Calculated properties

PBE gives Ni4AlSi [P-6m2] an atomic volume of 11.4 Å³/atom.
PBE+D3(BJ) predicts that ZnSe [P4/nmm] (+3% biaxial strain in the (001) plane) has an atomic volume of 21.7 Å³/atom. Measurements on unstrained ZnSe (F-43m) find a volume of 22.76 Å³/atom (diffraction).
LDA gives NiAs-type VP [P6_3/mmc] an atomic volume of 12.7 Å³/atom. When it is measured, the volume is 13.62 Å³/atom (diffraction).
PBEsol predicts that La2Mn3Ir3Ge4 [P2/m] has an atomic volume of 16.8 Å³/atom.
MACE-MPA-0 (machine-learned potential) predicts that Hf3SnO8 [Pmm2] has an atomic volume of 11.4 Å³/atom.
r²SCAN gives vacancy-ordered double perovskite Cs2PtCl6 [Fm-3m] an atomic volume of 30.7 Å³/atom. In the lab, Cs2PtCl6 (Fm-3m) shows a volume of 29.35 Å³/atom (diffraction).
Tersoff (force field) gives Ge5Si9 [C2] an atomic volume of 20.9 Å³/atom.
SevenNet-0+D3(BJ) (machine-learned potential) gives GaS [R-3m] (+1.2% biaxial strain in the (0001) plane) an atomic volume of 22.1 Å³/atom. In the lab, unstrained GaS (P63/mmc) shows a volume of 21.57 Å³/atom (diffraction).
SevenNet-l3i5 (machine-learned potential) gives Sc2TiAlO6 [P4/mmm] an atomic volume of 10.6 Å³/atom.
PBE predicts that TaSi [Cmmm] has an atomic volume of 15.9 Å³/atom.
r2SCAN+D3(BJ) predicts that LiPSe2 [Cc] has an atomic volume of 21.0 Å³/atom.
PBEsol predicts that ordered NaBeAs0.5Sb0.5 [P-6m2] has an atomic volume of 20.7 Å³/atom.
PET-MAD-S 1.6 (machine-learned potential) gives ordered NbAs0.25P0.75 [P1] an atomic volume of 16.4 Å³/atom.
PBEsol gives tetragonal WSi2 [I4/mmm] an atomic volume of 13.4 Å³/atom. Experiment gives WSi2 (I4/mmm) a volume of 13.48 Å³/atom (diffraction).
r2SCAN+rVV10 predicts that ZrMo3N4 [P-6m2] (P3m1 ordering, 6% unlike pairs) has an atomic volume of 10.5 Å³/atom.
r²SCAN gives Ti5RuAlC3 [R3m] an atomic volume of 12.6 Å³/atom.